| Crystal | Space group | Case | Functional | Remark | Result | experimental value |
|---|---|---|---|---|---|---|
| CaB2O4 | P1 | neutral O vacancy (site 4 of 4), 28-atom cell | DFT-r2SCAN | - | calculated maximum gap around the Fermi energy 4.149 eV; calculated electronic gap between occupied and empty levels 4.149 eV | - |
| CsMg<sub>3</sub>CdAs<sub>3</sub> | #25 | neutral Cd monovacancy, 32-atom cell | DFT-HSE06 | - | calculated maximum gap around the Fermi energy 1.705 eV; calculated electronic gap between occupied and empty levels 0.000 eV | - |
| tetragonal SnCaN2 | I-42d | - | DFT-r2SCAN | - | calculated maximum gap around the Fermi energy 1.713 eV; calculated electronic gap between occupied and empty levels 1.713 eV | SnCaN2 (R-3m): band gap = 2.3 eV (UV-vis diffuse reflectance) |
| tetragonal ZrO<sub>2</sub> | - | Ag dopant on a Zr site, 25% Ag | DFT-HSE06 | - | calculated maximum gap around the Fermi energy 2.631 eV; calculated electronic gap between occupied and empty levels 0.000 eV | undoped ZrO2 (tetragonal, P42/nmc): band gap = 5.8 eV |
| MgZnSi<sub>2</sub>P<sub>4</sub> | #82 | Au dopant on a Zn site, 1 in 5 | r²SCAN0 | doubtful | calculated maximum gap around the Fermi energy 1.179 eV | - |
| ZnMoO4 | P2/c | Sn substituting for Zn, 1 in 4 | TPSSh | - | calculated maximum gap around the Fermi energy 2.644 eV | undoped ZnMoO4 (wolframite, P2/c): band gap = 3.22 eV |
| SnGe<sub>2</sub>Si<sub>3</sub>N<sub>8</sub> | #44 | P dopant on a N site (next to 2 Ge and 2 Si), 1 in 16 | evGW0@PBEsol | - | calculated maximum gap around the Fermi energy 1.654 eV; calculated electronic gap between occupied and empty levels 1.654 eV | - |
| K<sub>7</sub>TaAs<sub>4</sub> | #31 | - | DFT-HSE06 | - | calculated maximum gap around the Fermi energy 1.706 eV; calculated electronic gap between occupied and empty levels 1.706 eV | band gap = 1.8 eV |
| Cd<sub>6</sub>S<sub>4</sub>SeTe | #156 | neutral Cd monovacancy (site 4 of 6), 36-atom cell | DFT-r2SCAN | - | calculated maximum gap around the Fermi energy 0.856 eV; calculated electronic gap between occupied and empty levels 0.000 eV | - |
| Li<sub>2</sub>TaBiO<sub>6</sub> | #146 | - | HISS | - | calculated maximum gap around the Fermi energy 3.786 eV; calculated electronic gap between occupied and empty levels 3.786 eV | - |
| MnBiNbO5 | P1 | - | DFT-HSE06 | - | calculated maximum gap around the Fermi energy 3.885 eV; calculated electronic gap between occupied and empty levels 3.885 eV; largest atomic spin magnetic moment 4.386 μB | - |
| ilmenite-type CaSnO<sub>3</sub> | - | Bi dopant on a Sn site, 1 in 8 | DFT-HSE06 | doubtful | calculated maximum gap around the Fermi energy 1.810 eV | undoped CaSnO3 (R-3): band gap = 4.4 eV (powder, optical absorption) |